## Ge5Si in P-3m1, -1% biaxial strain in the (0001) plane
DFT-r2SCAN results
remark: without LO-TO splitting
highest optical phonon frequency at Γ: 406 cm^-1

## Zr2Pd3AlCl2 in I-4m2, at 0.5 GPa
PBE+D3(BJ) results
relative change in volume ΔV/V_0: -1.009 %

## calcite-type magnesium carbonate, under biaxial strain of +1% in the (0001) plane
optB88-vdW results
strain energy per atom: 1.700 meV per atom
mean in-plane stress σ_∥ (positive = tensile): 2.799 GPa

## ordered Sn₀.₂Si₀.₈C in Cm, #8, under uniaxial strain of -0.5% in the [010] direction
optB88-vdW results
theoretical E_g^dir: 1.440 eV

## AgIn₃ in I4/mmm, #139, under biaxial strain of +1% in the (001) plane
DFT-PBEsol results
theoretical band gap: 0.0 eV

## Hf₂Ni₃Si₄ in Cmce, #64, under biaxial strain of +2% in the (001) plane
PW91 results
theoretical band gap: 0.0 eV

## CuH4CoO4 in P-1
r²SCAN+rVV10 results
largest local magnetic moment (spin contribution): 2.607 Bohr magnetons

## PtRu₂GaAl₂ in Cmmm, #65, at 7.5 GPa
DFT-PBE results
a-axis lattice constant: 4.194 Å
b lattice parameter: 12.55 Å
lattice parameter c: 3.070 Å
mass density: 10.71 g cm⁻³
average nearest-neighbor distance: 2.562 Å
shortest Ga–X distance (X in the first shell): 2.550 Å

## ordered W₀.₅Mo₀.₅S₁.₇₅Se₀.₂₅, atomically thin sheet
DFT-PBE results
remark: doubtful
hole effective mass m_h* harmonically averaged over directions: 0.502 m_0

## Cd4Se3S in Pm-3m
DFT-PBE results
mass density: 6.543 g cm⁻³
average nearest-neighbor distance: 2.836 Å
a-axis lattice constant: 5.671 Å
mean Cd-site bond distance (CN = 6): 2.836 Å

## FeZnTe₂ in P4̄m2, #115, under biaxial strain of +1.2% in the (001) plane
rev-vdW-DF2 results
net spin moment: 0.0 μ_B/atom

## Zn₅HgSe₆ in P3m1, #156
SevenNet-0 (machine-learned potential) results
C44: 15.99 GPa

## Pd₂LiAg₃H₄ in Amm2, #38
DFT-PBE results
electronic DOS in a window of about ±0.2 eV centered on the Fermi energy: 0.146 states/eV per atom

## CdHgTe2 in Cm
Stillinger-Weber (force field) results
B_0: 42 GPa

## monoclinic arsenic telluride
PET-OMat-S+D3(BJ) (machine-learned potential) results
average volume per atom: 28 Å³ per atom
expt.: volume 28.25 Å³/atom (diffraction)

## H₂SeO₃ in P1, #1, at 2 GPa
r²SCAN+D3(BJ) results
a-axis lattice constant: 4.220 Å
b lattice parameter: 5.047 Å
lattice parameter c: 5.700 Å
mass density: 3.644 g cm⁻³
average nearest-neighbor distance: 1.209 Å
shortest O–X distance (X in the first shell): 0.994 Å
expt.: H2SeO3 (P212121) at ambient pressure: density 3 g/cm³ (288 K)